Computed values

Calculations on a Ti dopant on a Hf site in BaHfN2 (space group No. 129) (sublattice concentration 1/8) with DFT-r2SCAN (remark: doubtful) yield a ΔE_sub of 0.3 eV.

Calculations on a neutral Mo vacancy in NbMoPt2Al4 (space group Pmm2) (32-atom cell) with DFT-r2SCAN yield a N(E) within ~0.4 eV of E_F of 0.523 states/eV per atom.

With DFT-HSE06, we obtain for Si substituting for As (next to 4 Ga) in InGa2AsSb2 (space group Pm) (1 in 4) a calculated widest band gap in the vicinity of the Fermi level of 0.421 eV and a calculated HOMO-LUMO energy gap ΔE_HL of 0.000 eV.

Calculations on a neutral vacant As site (next to 3 Cu) in Sr2AgCuAs2 (space group No. 187) (24-site supercell) with DFT-HSE06 (remark: doubtful) yield a total spin moment per cell of 0.500 Bohr magnetons and a largest on-site spin moment of 0.025 Bohr magnetons.

With DFT-r2SCAN, we obtain for the (110) surface plane of Ti2VSn (space group No. 123) (4.7 Å thick layer) (remark: doubtful) an electron work function of 4.4 eV.

With DFT-HSE06, we obtain for a neutral Al-on-B antisite in AlB4N5 (space group No. 82) (30-site supercell) a mean radial displacement of the defect's first coordination shell (positive outward) of 0.190 angstrom and a largest atomic shift in the host crystal of 0.206 angstrom.

With SevenNet-l3i5+D3(BJ) (machine-learned potential), we obtain for a free-standing 2D crystal of Cu2SnCl6 (space group No. 146) (2 layers thick) a cleaving energy of 0.2 J/m².

With DFT-PBEsol, we obtain for half-Heusler TiIrAs (space group F-43m) an isotropic shear modulus μ (Hill approximation) of 66.44 GPa, an E_VRH of 178.2 GPa, an elastic constant C11 of 251.6 GPa, an elastic constant C12 of 154.0 GPa, an elastic constant C44 of 81.72 GPa and a Poisson's ratio from the Hill-averaged bulk and shear moduli of 0.341.

Calculations on a (11-20) film of HgGeS (about 9 Å thick) with DFT-PBEsol yield a CBM depth below vacuum of 4.4 eV.

With DFT-r2SCAN, we obtain for Cs2AuP (space group No. 63) a hole eff. mass (directional harmonic avg.) of 0.820 m₀, an isotropic shear modulus μ (Hill approximation) of 5.81 GPa, an E_VRH of 15.84 GPa, a Poisson's ratio from the Hill-averaged bulk and shear moduli of 0.363, a v_L (polycrystal) of 2.157 km s⁻¹ and an isotropic aggregate V_S of 1.000 km s⁻¹.

Calculations on the (110) surface plane of MgY5Sc4 (space group No. 123) (9.7 Å thick layer) with DFT-PBEsol yield an electron work function of 3.0 eV.

With r²SCAN+rVV10, we obtain for a neutral vacant Fe site in Ta6VFe (space group No. 139) (32-site supercell) a N(E) within ~0.4 eV of E_F of 1.053 states/eV per atom.

With DFT-HSE06, we obtain for the (11-20) surface of InGa4P4As (space group R3m) (7.9 Å film) a calculated smallest direct gap of 2.361 eV.

With DFT-HSE06, we obtain for an Al dopant on a Zn site (site 2 of 5) in Y2AuZn7 (space group No. 21) (sublattice concentration 1/21) a ΔE_sub of -0.4 eV.

Calculations on C substituting for N (next to 3 Al and 3 In) in Sc2InAlN4 (space group R3m) (1 in 16) with DFT-HSE06 yield a calculated HOMO-LUMO energy gap ΔE_HL of 0.000 eV.

With HSEsol, we obtain for NiC2N2S2 (space group C2/m) a calculated E_gap of 2.6 eV. Experiment gives NiC2N2S2 (C2/m) a band gap of 2.5 eV (powder, diffuse reflectance).

Calculations on the (010) surface plane of Mg6SSe5 (space group No. 12) (17.2 Å thick layer) with DFT-r2SCAN yield a valence band maximum below the vacuum level of 5.2 eV.

Calculations on TlInAs2P4Se12 (space group No. 1) with MACE-MPA-0 (machine-learned potential) yield an isotropic shear modulus μ (Hill approximation) of 3.12 GPa, an E_VRH of 7.98 GPa, a highest zone-center phonon frequency of the computed cell of 463.5 cm⁻¹, a mixing energy relative to TlAsP2Se6 and InAsP2Se6 in the P21 structure of -0.559 meV/atom, a Poisson's ratio from the Hill-averaged bulk and shear moduli of 0.280 and a v_L (polycrystal) of 1.559 km s⁻¹.

With rVV10, we obtain for a free-standing 2D crystal of Sn2PtS4Se2 (space group No. 8) (2 layers thick) a hole eff. mass (directional harmonic avg.) of 0.450 m₀.

With DFT-r2SCAN, we obtain for the (11-20) surface plane of MgCd2ZnSe4 (space group No. 156) (8.4 Å thick layer) a surface energy of 0.3 J/m².

Calculations on Pt5Cu (space group C2/m) with DFT-HSE06 yield a N(E) within ~0.2 eV of E_F of 0.738 states/eV per atom.

Calculations on a neutral vacant Si site (next to 2 Ge and 2 Si) in Si3Ge2Sn (space group No. 119) (30-site supercell) with DFT-r2SCAN yield a largest atomic shift in the host crystal of 2.349 angstrom.

With PBEsol+DMFT, we obtain for the (100) surface plane of BaRhGe3 (space group No. 107) (4.5 Å thick layer) a highest long-lived on-site d-electron moment in the paramagnetic (PM) phase of 0.073 Bohr magnetons, a maximum short-time (τ = 0) d-shell moment of 1.163 Bohr magnetons and an effective mass enhancement of 1.040.

With DFT-HSE06, we obtain for a Be dopant on an In site in thortveitite-type In2Ge2O7 (sublattice concentration 1/6) a calculated widest band gap in the vicinity of the Fermi level of 3.325 eV, a calculated HOMO-LUMO energy gap ΔE_HL of 0.175 eV, a total spin moment per cell of 1 Bohr magnetons and a largest on-site spin moment of 0.208 Bohr magnetons. Experiment gives undoped In2Ge2O7 (C2/m) a band gap of 4.43 eV.

With DFT-HSE06, we obtain for Cs2I3BrF2 (space group No. 107) an average volume per atom of 39 Å^3/atom.

With DFT-HSE06, we obtain for an Au dopant on a Co site in Mo2Rh3Co3 (space group No. 187) (sublattice concentration 1/9) a N(E) within ~0.4 eV of E_F of 0.436 states/eV per atom, a spin polarization ratio near the Fermi energy of 3.74 %, a total spin moment per cell of 14.84 Bohr magnetons and a largest on-site spin moment of 2.168 Bohr magnetons.

With PET-OMat-S+D3(BJ) (machine-learned potential), we obtain for the (11-20) surface plane of MgHgZn2Te4 (space group No. 156) (4.4 Å thick layer) a surface energy of 0.3 J/m².

Calculations on a Bi dopant on a Ge site (next to 2 Ge and 2 Sn) in ordered Sn0.5Ge0.5 (space group No. 8) (sublattice concentration 1/18) with DFT-r2SCAN yield a N(E) within ~0.4 eV of E_F of 0.126 states/eV per atom.

With PET-OMat-S (machine-learned potential), we obtain for Hf substituting for Sc in CaMgScIn (space group F-43m) (1 in 8) a ΔE_sub of 1.1 eV.

Calculations on a Na dopant on a Sr site (next to 12 Al and 4 Sr) in ordered Sr0.75Ca0.25Al2 (space group No. 156) (sublattice concentration 1/9) with WC (remark: doubtful: it includes the strain energy of another functional's geometry) yield a ΔE_sub of 0.9 eV.

Calculations on a neutral Cu vacancy in Ca2Pt3Cu (space group R-3m) (24-atom cell) with r²SCAN+rVV10 yield a N(E) within ~0.4 eV of E_F of 0.478 states/eV per atom.

Calculations on a neutral vacant N site (site 2 of 4) in HfZr6N7 (space group No. 12) (28-atom supercell, elemental reference states) with DFT-HSE06 (remark: doubtful: it includes the strain energy of another functional's geometry) yield a formation enthalpy of 3.3 eV.